First-principles data

With hybrid DFT (HSE06), we obtain for Sn3PbCs4Cl12 (space group #229) a computed E_g^SOC of 0.83 eV.
With DFT (r2SCAN), we obtain for TaY2C2 (space group #15) a computed E_g^SOC of 0.00 eV.
With r2SCAN+rVV10, we obtain for Y5Sb4Te (space group #87) a computed E_g^SOC of 0.00 eV.
Calculations on In4IrS (space group #74) with DFT (r2SCAN) yield a computed E_g^SOC of 0.00 eV.
With DFT (r2SCAN), we obtain for Ta4AuC2S (space group P-6m2) a computed E_g^SOC of 0.00 eV.
With DFT (r2SCAN), we obtain for Pt3Ir (space group #166) a computed E_g^SOC of 0.00 eV.
With DFT (r2SCAN), we obtain for SrAu2Sn2 (space group I4/mmm) a computed E_g^SOC of 0.00 eV.
Calculations on Y3Rh8Sb4 (space group Fm-3m) with DFT (r2SCAN) yield a computed E_g^SOC of 0.00 eV.
With r2SCAN+rVV10, we obtain for AcLa3Na4Se8 (space group #166) a computed E_g^SOC of 2.40 eV.
Calculations on InHf2 (space group #194) with DFT (r2SCAN) yield a computed E_g^SOC of 0.00 eV.
With DFT (r2SCAN), we obtain for Zn2PtSr2 (space group #12) a computed E_g^SOC of 0.00 eV.
Calculations on Au4Si (space group #229) with hybrid DFT (HSE06) yield a computed E_g^SOC of 0.00 eV.
Calculations on K2PdPtBr6 (space group Fm-3m) with hybrid DFT (HSE06) yield a computed E_g^SOC of 0.00 eV.
Calculations on K2Hg2SbAs (space group P3m1) with hybrid DFT (HSE06) yield a computed E_g^SOC of 0.00 eV.
With DFT (r2SCAN), we obtain for ZnPtY (space group #63) a computed E_g^SOC of 0.00 eV.
In the lab, Ir2Np (Fd-3m) shows a band gap of 0 eV (a metal, no gap). With DFT (r2SCAN), we obtain for Ir2Np (space group #227) a computed E_g^SOC of 0.00 eV.
Calculations on InY3Se2 (space group #71) with hybrid DFT (HSE06) yield a computed E_g^SOC of 0.00 eV.
With r2SCAN+rVV10, we obtain for AgY2Sb4 (space group #115) a computed E_g^SOC of 0.00 eV.
Calculations on BiTl2Cs (space group #59) with hybrid DFT (HSE06) yield a computed E_g^SOC of 0.00 eV.
Calculations on BiCmRu2O7 (space group Imma) with DFT (r2SCAN) yield a computed E_g^SOC of 0.00 eV.
Calculations on PtBaP2 (space group #10) with DFT (r2SCAN) yield a computed E_g^SOC of 0.00 eV.
With DFT (r2SCAN), we obtain for GaCo5Hf2B2 (space group #127) a computed E_g^SOC of 0.00 eV.
Calculations on Pt5Pd5Mg2 (space group #12) with DFT (r2SCAN) yield a computed E_g^SOC of 0.00 eV.
With DFT (r2SCAN), we obtain for AuNiF (space group #36) a computed E_g^SOC of 0.00 eV.